formula  space group  system  functional  result  experimental value
LaSiZn3  I4mm  on the lattice of LaZn3Al  HSE06  theoretical VBM–CBM gap 0.00 eV  -
AlAsHNa  P6_3mc  -  r2SCAN  softest optical mode frequency at q = 0 (negative if unstable) 60.07 cm^-1  -
Cs2HgTe2  I4/mmm  -  r2SCAN  average volume per atom 57.6 Å^3/atom  -
ordered BaTe0.75Se0.25  Pm-3m  -  evGW@r2SCAN  theoretical VBM–CBM gap 3.17 eV  -
CoMo  P4/mmm  +2% biaxial strain in the (001) plane  TPSS  electronic density of states near the Fermi level (within about 0.2 eV) 0.747 states/eV per atom; ⟨vF⟩ 4.578 10⁵ m/s; energy difference ΔE with respect to the unstrained lattice 14.43 meV/atom; half-trace of the in-plane stress tensor (compression negative) 8.968 GPa  -
2H-CuGaO2  -  -  mBEEF  average volume per atom 11.0 Å^3/atom  CuGaO2 (R-3m): volume 11.32 Å³/atom (diffraction)
Cd2MgO3  Immm  -  PBEsol  mass per unit volume 6.904 g/cm^3; mean nearest-neighbour (NN) spacing 2.222 angstrom; length of lattice vector a 3.190 angstrom; cell length b 4.595 angstrom; unit cell dimension c 9.749 angstrom; mean distance between the cadmium site and the 6 closest atoms 2.332 angstrom  -
C2HfNbTa  Imm2  -  PBEsol  θD from elastic constants 482.9 K  -